Q: What does HSEsol give for CdMgSTe [P3m1] (uniaxially strained by +1% along [0001])?
A: The lowest optical phonon at the zone centre (negative if imaginary) is 40.81 cm⁻¹.

Task: estimate the DFT-PBEsol result for InSn [P4/mmm] (at 2 GPa).
Answer: density of states within about 0.2 eV of the Fermi level 0.489 states/eV per atom and mean Fermi velocity 11.93 10⁵ m/s

Q: What does r²SCAN+D3(BJ)-ATM give for SrIn2S4 [I422] (remark: without LO-TO splitting)?
A: The top optical phonon is 360 cm⁻¹.

Task: estimate the DFT-PBEsol result for K$_{2}$SbBr$_{5}$ [C2].
Answer: energy of formation -1.3 eV per atom

Task: estimate the rVV10 result for AsSeCl [P2$_{1}$/m].
Answer: computed band gap 1.0 eV

Q: What does DFT-PBEsol give for K4ZnSb2 [R-3m] (+2% (10-10) biaxial strain, out-of-plane dimension fixed)?
A: The lowest optical phonon at the zone centre (negative if imaginary) is 26.43 cm⁻¹.

Task: estimate the PBEsol+D3(BJ) result for Hg4S2SeTe [Cm].
Answer: computed band gap 0.0 eV

Task: estimate the hybrid DFT (HSE06) result for Cu$_{2}$SiS$_{3}$ [Cmc2$_{1}$].
Answer: computed band gap 2.5 eV
Experiment gives Cu2SiS3 (Cc) a band gap of 2.56 eV (powder).

Task: estimate the PET-OMat-S+D3(BJ) (machine-learned potential) result for SnZnSe2 [R3m] (at 2 GPa).
Answer: volume 25 Å³ per atom

Q: What does PET-OMat-S (machine-learned potential) give for CdMg$_{2}$P$_{2}$ [P3m1]?
A: The volume is 20 Å³ per atom.

Q: What does DFT (r2SCAN) give for AgCo$_{7}$ [Fm-3m] (lattice parameters set to Co$_{7}$Cu values)?
A: The density of states within about 0.2 eV of the Fermi level is 0.946 states/eV per atom, the spin polarisation near the Fermi level is -73.34 % and the largest spin moment on one atom is 1.903 μB.

Q: What does PET-OMat-S (machine-learned potential) give for kesterite SnZnAg$_{2}$Te$_{4}$?
A: The shear modulus (Hill average) is 14.14 GPa, the Young's modulus (Hill average) is 37.70 GPa, the elastic constant C11 is 49.72 GPa, the elastic constant C12 is 32.52 GPa, the elastic constant C13 is 31.89 GPa and the elastic constant C33 is 47.21 GPa.

Task: estimate the DFT (r2SCAN) result for AuFe$_{4}$Zr [F-43m] (remark: without LO-TO splitting).
Answer: top optical phonon 356 cm⁻¹

Q: What does MACE-MPA-0 (machine-learned potential) give for IrFeLaSi$_{2}$ [I-4m2]?
A: The elastic constant C44 is 83.73 GPa, the Poisson's ratio (Hill average) is 0.249, the longitudinal speed of sound in a polycrystal is 5.269 km/s, the transverse speed of sound in a polycrystal is 3.047 km/s and the elastic Debye temperature is 391.3 K.

Task: estimate the DFT (r2SCAN) result for ordered Sr$_{1.5}$Ca$_{0.5}$Ga [P4/mmm].
Answer: resistivity from phonons at 300 K (in the basal plane) 45.31 μΩ cm, resistivity from phonons at 300 K (along c) 49.68 μΩ cm, electron-phonon coupling constant λ 0.459 and electrons' mean free path at 300 K 5.904 nm

Task: estimate the DFT (r2SCAN) result for NbCo$_{2}$Si$_{2}$ [I4/mmm] ((100) plane strained biaxially by +0.8%).
Answer: density of states within about 0.2 eV of the Fermi level 0.447 states/eV per atom, energy relative to the unstrained cell 1.978 meV/atom and mean in-plane stress, positive in tension 3.139 GPa

Q: What does PET-OMat-S (machine-learned potential) give for Co5PtNi2 [I4/mmm]?
A: The shear modulus (Hill average) is 99.42 GPa, the Young's modulus (Hill average) is 254.4 GPa, the highest zone-centre vibration of the computed cell is 278.1 cm⁻¹, the energy of mixing from Co3Ni and Pt3Ni in the Pm-3m structure is -9.518 meV/atom, the Poisson's ratio (Hill average) is 0.279 and the longitudinal speed of sound in a polycrystal is 5.460 km/s.

Task: estimate the GAM result for Ga$_{2}$In$_{2}$As$_{3}$Sb [P3m1].
Answer: lowest optical phonon at the zone centre (negative if imaginary) 31.65 cm⁻¹

Q: What does PET-OMat-S+D3(BJ) (machine-learned potential) give for C$_{2}$H$_{6}$Zn [P2$_{1}$/c] (at a pressure of 1.5 GPa)?
A: The lowest optical phonon at the zone centre (negative if imaginary) is 71.46 cm⁻¹.

Q: What does DFT (LDA) give for HGaO$_{2}$ [P1] (lattice parameters set to HFeO$_{2}$ values)?
A: The computed band gap is 3.0 eV.
Experiment gives HGaO2 (α, orthorhombic, Pnma) an optical gap of 5.27 eV (direct allowed, sol-gel film on quartz annealed at 300 C, UV-VIS absorption).

Q: What does DFT-PBEsol give for HfLi$_{2}$Sr$_{2}$Se$_{5}$ [C2/m] ((001) plane strained biaxially by -1%)?
A: The volume is 23 Å³ per atom.

Q: What does rVV10 give for SbTeI (antimony telluride iodide) [P3m1]?
A: The highest zone-centre vibration of the computed cell is 166.9 cm⁻¹.

Q: What does hybrid DFT (HSE06) give for MgZrCuZn [F-43m]?
A: The computed band gap is 0.0 eV.

Task: estimate the RPA@PBEsol result for RuCo2Ag [P3m1] (remark: doubtful: it includes the strain energy of another functional's geometry).
Answer: energy of formation 0.3 eV per atom